Calculated properties

Within r²SCAN+rVV10, Al2B2N3As [Imm2] is found to have a directional harmonic mean hole mass ⟨1/mh*⟩⁻¹ of 0.558 m_0.
Within HSE12, alpha-CdP2 (biaxially strained by +1% in the (100) plane) is found to have a computed Eg (direct) of 2.575 eV. Measurements on unstrained CdP2 (P43212) find a band gap of 2.02 eV (single crystal, 293 K).
DyCuNiGe2 [I-4m2] (-4.5% uniaxial strain along [100]) was studied in PBEsol+U+SOC, where its computed bandgap energy equals 0.00 eV.
Within SevenNet-0 (machine-learned potential), Co3PO7 [R3m] (remark: not the ground state) is found to have a wavenumber of the lowest-lying optical phonon at the Brillouin zone centre (negative if imaginary) of -38.84 cm⁻¹.
Ag2MgSiS4 [Pmn21] was studied in r²SCAN, where its V/N equals 21.6 Å³/atom.
Within r²SCAN, Cu3Ti2Ta2 [P3m1] is found to have a density of electronic states g(E) within roughly 0.2 eV on either side of the Fermi level of 1.028 states/eV per atom.
Within HSE06, W2Sc2BC2 [P1] is found to have a formation energy from the elements of -0.39 eV atom⁻¹.
Mn2RuZnC [P4/mmm] was studied in LDA (remark: not the ground state), where its net magnetic moment μ equals 0.68 Bohr magnetons per atom.